formula  symmetry  system  theory  remark  result  measured
Sr2MnO4  I4/mmm  +2% uniaxial strain along [110]  DFT (r2SCAN)  -  atomic volume 13.0 A^3/atom  unstrained Sr2MnO4 (I4/mmm): volume = 12.80 Å³/atom (diffraction)
TiN  -  -  DFT (PBE)  -  density 5.356 g/cc; nearest-neighbor distance averaged over all atoms 2.125 Å; a-axis length 4.249 Å; mean Ti-site bond distance (CN = 6) 2.125 Å  density = 5.4 g/cm³ (cubic (fcc)), a = 4.24 Å (fcc, bulk)
Sb2Te3  -  sheet, +1.5% biaxial strain in its plane  DFT (PBE)  -  E<sub>vac</sub> − E<sub>VBM</sub> 5.19 eV  -
wurtzite BeSe  -  -3% biaxial strain parallel to (0001)  DFT (r2SCAN)  -  theoretical direct band gap 4.507 eV  unstrained BeSe (zincblende, F-43m): smallest direct gap = 5.5 eV (direct gap at zone centre)
CdZnS<sub>2</sub>  P3m1, no. 156  -2.4% biaxial strain parallel to (10-10)  DFT (PBE)  -  m<sub>h</sub>* (harmonic average over directions) 0.488 m0; ΔE vs. the undeformed cell 8.871 meV/atom; average in-plane stress (tensile positive) -2.439 GPa  -
rhombohedral double perovskite Ba<sub>2</sub>BiTaO<sub>6</sub>  -  +0.8% biaxial strain parallel to (0001)  DFT (PBEsol)  doubtful  m<sub>h</sub>* (harmonic average over directions) 0.419 m0  -
MoRu  P-6m2, no. 187  +0.8% biaxial strain parallel to (0001)  DFT (PBEsol)  -  density of electronic states g(E) within roughly 0.2 eV on either side of the Fermi level 0.940 states/eV per atom; Fermi velocity averaged over the Fermi surface 4.881 10⁵ m/s; ΔE vs. the undeformed cell 3.530 meV/atom; average in-plane stress (tensile positive) 4.615 GPa  -
RhPt  R-3m  +1.6% biaxial strain in the (0001) plane  PET-MAD-S 1.6 (machine-learned potential)  without LO-TO splitting  highest optical phonon frequency at Γ 227 1/cm  -